monoclinic dilithium sulfate, -2% uniaxial strain along [010] by SevenNet-l3i5 (machine-learned potential) → V/N 12.2 Å3/atom; vs measured: unstrained Li2SO4 (P21/c): volume = 11.70 Å³/atom (diffraction)
HgZn2Te3 (space group P63mc) by PBE+D3(BJ) → V/N 30.2 Å3/atom
PbZn4Se5 (space group R3m) by PBEsol → V/N 24.8 Å3/atom
NaMgVO4 (space group Cmcm) by PBE+U → V/N 12.4 Å3/atom